Sr16Ge3As2Te7 (0 0 1) surface (space group P1) | r2SCAN+rVV10 (remark: may be polar) | surface energy 0.7 J/m²
Ti13Pt19N6 (1 0 0) surface (space group Pm-3m) | r2SCAN | surface energy 1.9 J/m²
hafnium germanate (space group I41md) | r2SCAN | volume 11 Å³ per atom; vs experiment: HfGeO4 (I41/a): volume = 10.34 Å³/atom (diffraction)
Li2CaMg2HfN4 (space group P-3m1) | r2SCAN+rVV10 | shear modulus 104 GPa | Young's modulus 247 GPa
CaTe (space group P63/mmc) | r2SCAN+rVV10 | shear modulus 26 GPa | Young's modulus 66 GPa
CsNb12C8Se8 (space group P-3m1) | r2SCAN | formation energy -0.8 eV per atom
orthorhombic copper germanate (0 0 1) surface | r2SCAN | surface energy 0.2 J/m²
Hf2MnIr (space group Fm-3m), (311) surface, no spin | r2SCAN | surface energy 2.7 J/m²
V2O3(SO4)2 (space group P21/c) | r2SCAN | volume 14 Å³ per atom; vs experiment: volume = 13.47 Å³/atom (diffraction)
CuHgBeAlTe4 (space group I-4) | HSE06 with spin-orbit coupling | excess of the least direct gap over the band gap by HSE06 with spin-orbit coupling 0.00 eV | narrowing of HSE06's band gap by spin-orbit coupling 0.25 eV
SrSn2Bi (space group R-3m), pH: 7 | a Pourbaix diagram (r2SCAN+rVV10, with tabulated energies of ions and oxides) | driving force to decompose in water at pH 7 and 1.23 V 4.86 eV per atom | share of its atoms other than O and H that dissolve or leave as gas at pH 7 and 1.23 V 25 % | volume of the solids with oxygen that it turns into at pH 7 and 1.23 V, over its own 0.9
tetradymite-type Sb2Te2Se | HSE06 | theoretical band gap 0.2 eV; vs experiment: band gap = 0.34 eV (296 K, optical transmission)
Sr2MgO2Cl2 (space group I4/mmm) | r2SCAN+rVV10 | density 4.06 g/cm³ | energy above competing phases 23 meV/atom | cohesive energy 5.00 eV/atom
Al3BC3 (space group P-3c1), (11-21) surface | r2SCAN | surface energy 1.9 J/m²
silver chloride (space group P63/mmc) | r2SCAN+rVV10 | density 4.81 g/cm³ | energy above competing phases 69 meV/atom | cohesive energy 2.83 eV/atom; vs experiment: AgCl (Fm-3m): cohesive energy = 2.75 eV per atom; AgCl (cerargyrite, Fm-3m): density = 5.6 g/cm³
Ba4LaAsS4 (space group I4/m) | r2SCAN+rVV10 | shear modulus 29 GPa | Young's modulus 72 GPa
Ni13IrO14 (space group R-3) | r2SCAN+U | formation energy -1.1 eV per atom
YReCoSi2 (space group P4/nmm) | r2SCAN | theoretical band gap 0.0 eV
YNi4Ge (space group P6222) | r2SCAN | shear modulus 68 GPa | Young's modulus 178 GPa
CrVN2 (space group P63/mmc) | r2SCAN | volume 9 Å³ per atom
RhPtGe2 (0 1 1) surface (space group Pmn21) | r2SCAN | surface energy 1.6 J/m²
NaLi3Rh2O6 (space group C2/m), (001) surface, another cut | r2SCAN | surface energy 1.4 J/m²
CsPdGa2 (space group R-3m) | r2SCAN+rVV10 | magnetic moment 0.0 μB per atom
LiCoP2O7 (0 0 1) surface (space group P21), on: anion, u: Co 1 | r2SCAN+U with 1 eV on Co | adsorption energy of H on an anion -2.31 eV